Computed values

crystal	symmetry	case	measured	functional	result
C2H12Ga2N2	P21/c	under 8 GPa	-	r²SCAN+D3(BJ)	cell length a 4.631 Å; cell length b 6.571 Å; cell length c 9.029 Å; ρ_calc 2.684 g/cm^3; average nearest-neighbor distance 1.218 Å; shortest Ga–neighbor distance in the first coordination shell 1.545 Å
TiNb2AlC2	P63/mmc	-	-	r²SCAN+SOC	near-Fermi-level density of states (DOS, window half-width ≈ 0.4 eV) 0.289 states/eV per atom
SiCl3	R-3	-	-	HSE12	theoretical energy band gap 6.79 eV
SrAlBr6	Fm-3m	-	-	PBEsol	near-Fermi-level density of states (DOS, window half-width ≈ 0.2 eV) 1.087 states/eV per atom
Pb2BiTaO6	P4/mmm	at 2 GPa	-	PBEsol	near-Fermi-level density of states (DOS, window half-width ≈ 0.2 eV) 0.207 states/eV per atom
TiWMoCo	Imm2	+0.5% uniaxial strain along [010]	-	HSE06	theoretical energy band gap 0.00 eV
TiCo4Al3	I4/mmm	under 9 GPa	-	r2SCAN	magnetic moment 0.16 μB/atom
C10H8Br2Cl2N2Pt	P-1	-	volume 13.07 Å³/atom (150 K, diffraction)	r²SCAN+D3(BJ)	average volume per atom 12.8 Å3/atom
RbCuWO4	I-4	(001)-plane biaxial strain: +1.5%	-	HSE06	cell length a 6.004 Å; cell length c 7.765 Å; ρ_calc 4.708 g/cm^3; average nearest-neighbor distance 2.006 Å; shortest Rb–neighbor distance in the first coordination shell 3.065 Å; maximum first-shell bond length around rubidium 3.203 Å
ordered W0.75Mo0.25O3	I4mm	(110)-plane biaxial strain: +2%	-	GW (G0W0@r²SCAN)	theoretical energy band gap 1.10 eV
Ca3SO6	R-3	-	-	WC	m_e* 0.86 m0
P4SO6	P21/c	under 1 GPa	-	r²SCAN+D3(BJ)	m_e* 1.31 m0